formula & space group & system & method & result & measured \\
\hline
CuMo$_{8}$ & I4/mmm & +1.5% uniaxial strain along [110] & r2SCAN & lattice constant a 9.388 Å; lattice constant c 3.138 Å; density 9.984 g/cm³; mean distance to the nearest neighbour 2.676 Å; shortest distance from Cu to its first shell of neighbours 2.705 Å; longest distance from Cu to its first shell of neighbours 2.736 Å & - \\
TaMnIr$_{2}$ & P4/mmm & spins parallel & PBEsol & lattice constant a 3.875 Å; lattice constant c 3.765 Å; density 18.22 g/cm³; mean distance to the nearest neighbour 2.701 Å & - \\
CrNiCo$_{4}$Al$_{2}$ & R$\bar{3}$m & - & PBEsol & lattice constant a 3.973 Å; lattice constant c 19.41 Å; density 7.517 g/cm³; mean distance to the nearest neighbour 2.424 Å & - \\
ordered NaInAs$_{0.75}$P$_{0.25}$ & P1 & - & r2SCAN & lattice constant a 5.595 Å; lattice constant b 8.162 Å; lattice constant c 8.470 Å; density 4.214 g/cm³; mean distance to the nearest neighbour 2.763 Å & - \\
Co4RuNi & P-6m2 & - & PBEsol & lattice constant a 2.524 Å; lattice constant c 11.92 Å; density 9.981 g/cm³; mean distance to the nearest neighbour 2.436 Å & - \\
Ni2AuIn2 & P3m1 & - & r2SCAN & lattice constant a 4.303 Å; lattice constant c 5.252 Å; density 10.72 g/cm³; mean distance to the nearest neighbour 2.573 Å; shortest distance from In to its first shell of neighbours 2.520 Å; longest distance from In to its first shell of neighbours 2.849 Å & - \\
Ti10TaNb & C2/m & +2.4% biaxial strain in the (001) plane & r2SCAN & lattice constant a 8.364 Å; lattice constant b 8.385 Å; lattice constant c 6.370 Å; density 5.923 g/cm³; mean distance to the nearest neighbour 2.879 Å; shortest distance from Ta to its first shell of neighbours 2.901 Å & - \\
Zr2NiPt & Pmc21 & - & r2SCAN & lattice constant a 4.233 Å; lattice constant b 5.331 Å; lattice constant c 6.366 Å; density 10.09 g/cm³; mean distance to the nearest neighbour 2.694 Å & - \\
Sc5In4Ge & P4/mmm & -1.5% biaxial strain in the (110) plane & r2SCAN & lattice constant a 3.204 Å; lattice constant c 20.70 Å; density 5.914 g/cm³; mean distance to the nearest neighbour 3.018 Å; shortest distance from Ge to its first shell of neighbours 2.863 Å; longest distance from Ge to its first shell of neighbours 3.204 Å & - \\
BaLaNiSbO$_{6}$ & Cm & at 4 GPa & HSE06 & lattice constant a 9.746 Å; lattice constant b 5.634 Å; lattice constant c 5.676 Å; density 7.234 g/cm³; mean distance to the nearest neighbour 2.086 Å; shortest distance from Sb to its first shell of neighbours 1.958 Å & - \\
CmS$_{2}$ & P2$_{1}$/m & -1.6% uniaxial strain along [001] & PBEsol & lattice constant a 3.880 Å; lattice constant b 3.855 Å; lattice constant c 7.779 Å; density 8.883 g/cm³; mean distance to the nearest neighbour 2.785 Å; shortest distance from Cm to its first shell of neighbours 2.811 Å & - \\
CS$_{2}$ & Cmce & at 1.5 GPa & HSE06+D3 & lattice constant a 6.070 Å; lattice constant b 5.238 Å; lattice constant c 8.994 Å; density 1.768 g/cm³; mean distance to the nearest neighbour 1.541 Å; shortest distance from C to its first shell of neighbours 1.541 Å & CS2 (Cmce): a = 6.344, b = 5.524, c = 8.997 Å (single crystal, 143 K, single-crystal X-ray diffraction, on the paper's own axes); CS2 (Cmce) at ambient pressure: density 1.554 g/cm³ \\
ordered In$_{0.5}$Ga$_{0.5}$P$_{0.5}$Sb$_{0.5}$ & R3m & - & r2SCAN & lattice constant a 4.241 Å; lattice constant c 42.23 Å; density 5.109 g/cm³; mean distance to the nearest neighbour 2.558 Å; shortest distance from Sb to its first shell of neighbours 2.654 Å; longest distance from Sb to its first shell of neighbours 2.787 Å & - \\
NaClF & I4/mmm & -1.6% biaxial strain in the (110) plane & HSE06 & lattice constant a 3.366 Å; lattice constant c 18.53 Å; density 2.451 g/cm³; longest distance from Na to its first shell of neighbours 2.416 Å; strain normal to the (110) plane 1.326 % & - \\
cubic perovskite BaTiO$_{3}$ & - & - & PBEsol & lattice constant a 3.972 Å; density 6.179 g/cm³; mean distance to the nearest neighbour 2.151 Å; shortest distance from Ba to its first shell of neighbours 2.809 Å; longest distance from Ba to its first shell of neighbours 2.809 Å & a = 3.98 Å (E2_1 (perovskite type), listed as cubic, diffraction), density 6 g/cm³ (cubic perovskite, approximate) \\
VNbWRu$_{3}$ & P4mm & -0.8% biaxial strain in the (001) plane & r2SCAN & lattice constant a 2.894 Å; lattice constant c 10.47 Å; density 11.94 g/cm³; mean distance to the nearest neighbour 2.619 Å; shortest distance from Ru to its first shell of neighbours 2.498 Å; longest distance from Ru to its first shell of neighbours 2.962 Å & - \\
CoGeO$_{3}$ & R32 & no spin & r2SCAN & lattice constant a 4.913 Å; lattice constant c 13.38 Å; density 6.394 g/cm³; mean distance to the nearest neighbour 1.924 Å & - \\
Ag$_{4}$Al$_{3}$ & I4mm & -1.2% biaxial strain in the (001) plane & r2SCAN & lattice constant a 2.822 Å; lattice constant c 28.88 Å; density 7.396 g/cm³; mean distance to the nearest neighbour 2.811 Å; shortest distance from Ag to its first shell of neighbours 2.794 Å; longest distance from Ag to its first shell of neighbours 2.960 Å & - \\
Mo$_{5}$Al$_{2}$C$_{2}$N & R$\bar{3}$m & at 15 GPa & r2SCAN & lattice constant a 2.882 Å; lattice constant c 49.45 Å; density 8.007 g/cm³; mean distance to the nearest neighbour 2.229 Å; shortest distance from Mo to its first shell of neighbours 2.082 Å; longest distance from Mo to its first shell of neighbours 2.151 Å & - \\
rhombohedral Bi2Se3 & R-3m & -1.5% uniaxial strain along [1-100] & HSE06+D3 & lattice constant a 4.091 Å; lattice constant c 29.67 Å; density 7.514 g/cm³; mean distance to the nearest neighbour 2.873 Å; shortest distance from Bi to its first shell of neighbours 2.826 Å; longest distance from Bi to its first shell of neighbours 3.064 Å & unstrained Bi2Se3 (R-3m): a = 4.156, c = 28.736 Å (powder X-ray diffraction), density 7.51 g/cm³ (298 K) \\
Hf6Sn2As & P-62m & - & r2SCAN & lattice constant a 7.564 Å; lattice constant c 3.807 Å; density 12.18 g/cm³; mean distance to the nearest neighbour 2.827 Å & - \\
In$_{4}$BiTe$_{3}$ & I4/mmm & - & r2SCAN & lattice constant a 6.232 Å; lattice constant c 12.47 Å; density 7.209 g/cm³; mean distance to the nearest neighbour 3.116 Å & - \\
BaAg$_{2}$SnSe$_{3}$Te & P1 & -3% biaxial strain in the (001) plane & r2SCAN & lattice constant a 6.534 Å; lattice constant b 6.560 Å; lattice constant c 6.904 Å; density 5.991 g/cm³; mean distance to the nearest neighbour 2.665 Å; shortest distance from Te to its first shell of neighbours 2.671 Å & - \\
LaV$_{2}$O$_{6}$ & C2/m & +1.5% biaxial strain in the (010) plane & PBEsol & lattice constant a 10.90 Å; lattice constant b 3.791 Å; lattice constant c 6.990 Å; density 4.010 g/cm³; mean distance to the nearest neighbour 1.814 Å; shortest distance from V to its first shell of neighbours 1.645 Å & - \\
MnB$_{4}$ & Pnnm & +1.5% uniaxial strain along [001] & PBEsol & lattice constant a 4.551 Å; lattice constant b 5.328 Å; lattice constant c 2.963 Å; density 4.539 g/cm³; mean distance to the nearest neighbour 1.769 Å; shortest distance from Mn to its first shell of neighbours 2.001 Å & unstrained MnB4 (monoclinic): density 4.45 g/cm³ (theoretical density) \\
wolframite-type NiMoO$_{4}$ & P2/c & -3% biaxial strain in the (001) plane & HSE06 & lattice constant a 4.468 Å; lattice constant b 5.516 Å; lattice constant c 4.971 Å; density 5.927 g/cm³; mean distance to the nearest neighbour 1.844 Å; shortest distance from Mo to its first shell of neighbours 1.765 Å & - \\
Ta$_{2}$Co$_{2}$Al & P4/mbm & +1.5% biaxial strain in the (001) plane & r2SCAN & lattice constant a 6.925 Å; lattice constant c 3.008 Å; density 11.67 g/cm³; mean distance to the nearest neighbour 2.525 Å; shortest distance from Co to its first shell of neighbours 2.475 Å; longest distance from Co to its first shell of neighbours 2.724 Å & - \\
Na$_{2}$MgC$_{2}$O$_{6}$ & R$\bar{3}$ & - & r2SCAN & lattice constant a 4.925 Å; lattice constant c 16.18 Å; density 2.790 g/cm³; mean distance to the nearest neighbour 1.549 Å & a = 4.939, c = 16.382 Å (single crystal, synchrotron single-crystal XRD), density 2.74 g/cm³ (eitelite) \\
Ba$_{2}$IrCuAl$_{4}$ & Amm2 & -2.4% biaxial strain in the (100) plane & r2SCAN & lattice constant a 7.417 Å; lattice constant b 4.133 Å; lattice constant c 12.05 Å; density 5.739 g/cm³; mean distance to the nearest neighbour 2.692 Å; shortest distance from Ir to its first shell of neighbours 2.519 Å & - \\
Cu$_{2}$HgSiO$_{4}$ & Pmn2$_{1}$ & -1.5% uniaxial strain along [010] & r2SCAN & lattice constant a 6.529 Å; lattice constant b 5.097 Å; lattice constant c 5.731 Å; density 7.309 g/cm³; mean distance to the nearest neighbour 1.806 Å; shortest distance from Cu to its first shell of neighbours 1.968 Å & - \\
Ca$_{2}$Co$_{2}$CuO$_{5}$ & Amm2 & +1% biaxial strain in the (001) plane & r2SCAN & lattice constant a 3.236 Å; lattice constant b 3.862 Å; lattice constant c 19.09 Å; density 4.755 g/cm³; mean distance to the nearest neighbour 2.016 Å; shortest distance from Cu to its first shell of neighbours 1.900 Å & - \\
WHfSiGe3 & C2 & - & r2SCAN & lattice constant a 4.933 Å; lattice constant b 8.947 Å; lattice constant c 5.007 Å; density 10.50 g/cm³; mean distance to the nearest neighbour 2.581 Å; β of the conventional cell 119.5 ° & - \\